Computed values

Task: estimate the r²SCAN result for LaNi3CuZn in P2/m.
Answer: atomic volume 14.8 Å^3/atom

Q: What does r2SCAN+rVV10 give for ThOCl in R-3m?
A: The atomic volume is 21.9 Å^3/atom.

Task: estimate the r²SCAN result for Eu2Ir2I in P-6m2, #187.
Answer: atomic volume 28.2 Å^3/atom

Task: estimate the r2SCAN+rVV10 result for CsAlS2 in C2/c.
Answer: atomic volume 30.1 Å^3/atom

Q: What does r2SCAN+rVV10 give for Zr2PbC in P63/mmc?
A: The atomic volume is 18.5 Å^3/atom.

Task: estimate the r²SCAN result for YNiIr2B2 in Cmmm, #65.
Answer: atomic volume 12.6 Å^3/atom

Task: estimate the r2SCAN+D4 result for sulvanite Cu3NbTe4.
Answer: atomic volume 25.9 Å^3/atom

Q: What does r²SCAN give for SmVB4 in Pbam, #55?
A: The atomic volume is 10.4 Å^3/atom.

Q: What does r²SCAN give for PbV6S8 in P1, #1?
A: The atomic volume is 17.4 Å^3/atom.

Q: What does r2SCAN+rVV10 give for PdSbSe in P2_13, #198?
A: The atomic volume is 21.4 Å^3/atom.
In experiments on PdSbSe (P213), the volume is 21.08 Å³/atom (diffraction).

Task: estimate the r2SCAN+rVV10 result for CdBrCl in I4/m, #87.
Answer: atomic volume 29.8 Å^3/atom

Q: What does r2SCAN+rVV10 give for ordered Hf0.5Zr0.5 in Pmma, #51?
A: The atomic volume is 22.7 Å^3/atom.

Q: What does r²SCAN give for CsAu4Sn2 in Fmm2, #42?
A: The atomic volume is 27.2 Å^3/atom.

Task: estimate the r²SCAN result for La2B12H in I4/mmm, #139 (no spin).
Answer: atomic volume 9.8 Å^3/atom

Task: estimate the r²SCAN result for InGaS3 in Cc, #9.
Answer: atomic volume 23.8 Å^3/atom

Q: What does r2SCAN+rVV10 give for Ca2MgAs2 in Cmc2_1, #36?
A: The atomic volume is 25.0 Å^3/atom.

Task: estimate the r²SCAN result for Ba2PtAg in P-3m1, #164.
Answer: atomic volume 36.7 Å^3/atom

Task: estimate the r²SCAN result for Fe2PdCuSb2 in Pmma.
Answer: atomic volume 16.5 Å^3/atom

Task: estimate the PBE result for AcPt3Al2 in P6/mmm.
Answer: atomic volume 19.1 Å^3/atom

Q: What does r²SCAN give for OsAl3 in P42/mnm?
A: The atomic volume is 17.6 Å^3/atom.

Q: What does r²SCAN give for LiCaAu in F-43m?
A: The atomic volume is 25.9 Å^3/atom.

Q: What does r2SCAN+rVV10 give for RaAgAs in P4/nmm, #129?
A: The atomic volume is 28.6 Å^3/atom.

Task: estimate the r²SCAN result for Nb3GaN in Cmcm, #63.
Answer: atomic volume 14.5 Å^3/atom

Task: estimate the r²SCAN result for Sr3H4(BH4)2 in Immm.
Answer: atomic volume 10.8 Å^3/atom